{"formula": "Li-Zn-Ga-Al compound LiZn2GaAl", "sg": "I-4m2", "xc": "r²SCAN", "energy of formation [eV/atom]": -0.05}
{"formula": "barium zinc silicide (BaZnSi)", "sg": "P63/mmc", "xc": "MS-PBEl", "volume [Å³/atom]": 27.2, "measured": "volume 26.90 Å³/atom (diffraction)"}
{"formula": "CoPd3", "sg": "P4/mmm", "case": "+1% biaxial strain in the (001) plane", "xc": "GGA-PBEsol", "density of states within about 0.2 eV of the Fermi level [states/eV per atom]": 1.046, "mean Fermi velocity [10⁵ m/s]": 3.423, "spin polarisation near the Fermi level [%]": -56.58, "largest spin moment on one atom [μB]": 2.083, "mean in-plane stress, positive in tension [GPa]": 1.982, "measured": "unstrained CoPd3 (alloy, Fm-3m): ordered moment 2 μB (for Co, neutron diffuse scattering)"}
{"formula": "Mg2CdZnSeS3", "sg": "Cm", "xc": "GGA-PBEsol", "mean electron mass [m_e]": 0.19}
{"formula": "silver copper gallium selenide (AgCuGa2Se4)", "sg": "I-4", "case": "pressure: 4 GPa", "xc": "PET-OMAD-S+D3(BJ) (machine-learned potential)", "remark": "without LO-TO splitting", "top optical phonon [cm-1]": 280}
{"formula": "Ir4Co", "sg": "R-3m", "xc": "r²SCAN", "remark": "without LO-TO splitting", "top optical phonon [cm-1]": 272}
{"formula": "Cu2HgGeSe2Te2", "sg": "Fmm2", "case": "+1.6% biaxial strain in the (010) plane, other dimensions held", "xc": "GGA-PBEsol", "calculated band gap [eV]": 0.00}
{"formula": "vanadium lead iodide (VPb2I6)", "sg": "C2/m", "xc": "HSE12s", "largest spin moment on one atom [μB]": 2.848}
{"formula": "Y-Ti compound YTi2", "sg": "R-3m", "xc": "GGA-PBEsol", "lowest optical phonon at the zone centre (negative if imaginary) [cm⁻¹]": 80.31}
{"formula": "tantalum titanium carbide (Ta3TiC4)", "sg": "Pmmm", "xc": "GGA-PBEsol", "energy of formation [eV/atom]": -0.79}
{"formula": "wurtzite CdO", "case": "+4.5% (10-10) biaxial strain", "xc": "GGA-PBEsol", "energy relative to the unstrained cell [meV/atom]": 16.33, "mean in-plane stress, positive in tension [GPa]": 3.856}
{"formula": "cadmium mercury oxide (Cd4HgO5)", "sg": "I4/m", "xc": "DFT-LDA", "remark": "without LO-TO splitting", "top optical phonon [cm-1]": 403}
{"formula": "magnesium mercury sulfide (MgHgS2)", "sg": "R-3m", "case": "+0.5% (0001) biaxial strain", "xc": "SCAN+rVV10", "calculated band gap [eV]": 1.90}
{"formula": "CsRbAgCl7", "sg": "I-4m2", "xc": "GGA-PBEsol", "volume [Å³/atom]": 29.2}
{"formula": "PbGeSe2", "sg": "P4/nmm", "xc": "HSE", "calculated band gap [eV]": 0.70}
{"formula": "lanthanum ruthenium phosphide (LaRuP)", "sg": "P4/nmm", "xc": "MACE-MPA-0 (machine-learned potential)", "remark": "doubtful: it relaxed to a cell whose proportions differ from the given one's by over 8%", "elastic constant C44 [GPa]": 21.59, "Poisson's ratio (Hill average)": 0.253, "longitudinal speed of sound in a polycrystal [km/s]": 3.863, "transverse speed of sound in a polycrystal [km/s]": 2.222, "elastic Debye temperature [K]": 263.6}